Calculated properties

## BiS3 (space group R3m, rhombohedral)
DFT-PBEsol results
ρ: 5.175 g/cm^3
⟨dNN⟩: 2.557 Å
unit-cell edge length a: 4.067 Å
lattice constant c: 20.51 Å
⟨d⟩ from the S site to its 6 NNs: 2.937 Å

## Mo2CoS4 (space group C2/m, monoclinic), biaxial ε∥ = +1.5%, (001) plane
MACE-MPA-0 (machine-learned potential) results
mean atomic volume: 16 Å³/atom
lab value: unstrained Mo2CoS4 (C2/m): volume 15.82 Å³/atom (diffraction)